1. In4SbN3 (P-43m, cubic): SevenNet-l3i5 (machine-learned potential) Voigt–Reuss–Hill shear modulus 23.62 GPa, VRH-averaged elastic modulus E 65.13 GPa, second-order elastic constant C11 113.2 GPa, second-order elastic constant C12 77.69 GPa, second-order elastic constant C44 28.59 GPa, ν_VRH 0.379
2. trigonal Se (P3_221, trigonal): PBEsol (remark: doubtful: it relaxed to a cell whose proportions differ from the given one's by over 8%; without LO-TO splitting) highest phonon wavenumber at q = 0 (without LO–TO splitting) 202 cm-1; vs observed: highest zone-centre phonon = 237 cm⁻¹ (trigonal, A1 mode, Raman scattering)
3. cubic BaTiO3 (Pm-3m, cubic): HSE06 calculated minimum direct energy gap 3.149 eV; vs observed: band gap = 3.41 eV (thermal gap from high-temperature equilibrium conductivity (above 600 C), conductivity minimum vs PO2)
4. Fe4Pd (R-3m, rhombohedral): PBE ρ_calc 8.628 g/cc, nearest-neighbor distance averaged over all atoms 2.472 Å, length of lattice vector a 4.148 Å, length of lattice vector c 12.78 Å, average nearest-neighbor distance at the 8-coordinate Pd site 2.576 Å
5. hcp Pt (P6_3/mmc, hexagonal): LDA V/N 14.8 Å^3/atom; vs observed: Pt (Fm-3m): volume = 15.09 Å³/atom (diffraction)
6. Cd3MgCu2O6 (P31m, trigonal): PBEsol formation energy per atom -0.99 eV/atom
7. RuCoSi4 (P4/mmm, tetragonal), at 8 GPa: PBEsol V/N 13.1 Å^3/atom
8. PdSi (Pmmn, orthorhombic): PBEsol calculated energy gap 0.00 eV; vs observed: PdSi (B31, Pnma): band gap = 0 eV (a metal, no gap)
9. Li2HfN2 (P-3m1): PBE bulk modulus K 134 GPa
10. RbTlBi2O4 (C2), +2% uniaxial strain along [100]: PBE V/N 23.6 Å^3/atom
11. NaCuS (P4/nmm, tetragonal): PBEsol CBM effective mass 0.11 mₑ
12. alpha-Co2Si: LDA electronic DOS in a window of about ±0.4 eV centered on the Fermi energy 1.004 states/eV per atom, spin polarisation near the Fermi level -4.50 %, maximum local spin moment 0.209 Bohr magnetons
13. Mn2Pd3Ag3 (I4mm, tetragonal), +1.5% uniaxial strain along [001]: PBEsol calculated energy gap 0.00 eV
14. lithium niobite (LiNbO2), +0.5% biaxial strain in the (11-20) plane: PBEsol V/N 9.5 Å^3/atom; vs observed: unstrained LiNbO2 (P63/mmc): volume = 9.66 Å³/atom (diffraction)
15. AlP (Fm-3m, cubic), on the lattice of AlAs: PET-OMAD-S (machine-learned potential) (remark: without LO-TO splitting) highest phonon wavenumber at q = 0 (without LO–TO splitting) 111 cm-1; vs observed: unstrained AlP (F-43m): zone-centre TO phonon = 13.2 THz
16. Co2FeAl (Fm-3m), +1% uniaxial strain along [001]: PBE+rVV10L (remark: doubtful) electronic DOS in a window of about ±0.2 eV centered on the Fermi energy 0.255 states/eV per atom, spin polarisation near the Fermi level 69.21 %
17. α-BiFeO3, at 5 GPa: r2SCAN calculated minimum direct energy gap 1.872 eV
18. BaFe2PbO6 (P4/mmm, tetragonal), -0.8% biaxial strain in the (001) plane: r2SCAN (remark: doubtful) electronic DOS in a window of about ±0.2 eV centered on the Fermi energy 0.178 states/eV per atom, spin polarisation near the Fermi level 21.66 %
19. Ga2GeSiO7 (Cm, monoclinic): MACE-MPA-0 (machine-learned potential) V/N 11.4 Å^3/atom
20. Cs2ZnSeSO6 (R-3m, rhombohedral), R-3m order with 100% unlike pairs: PBE+D3(BJ) relative energy E_rel (reference: R3m ordering) 1.114 meV/atom
21. Ga3Nb3N8 (Pm): HSE06@PBE calculated minimum direct energy gap 3.334 eV
22. Si4C3Ge (Cm, monoclinic): LDA electronic DOS in a window of about ±0.2 eV centered on the Fermi energy 0.218 states/eV per atom
23. ZrSnSe4, 2D sheet, -0.75% biaxial strain in its plane: HSE06 calculated energy gap 0.30 eV
24. HfTi2Se6, 2D sheet: PBE vacuum work function 5.22 eV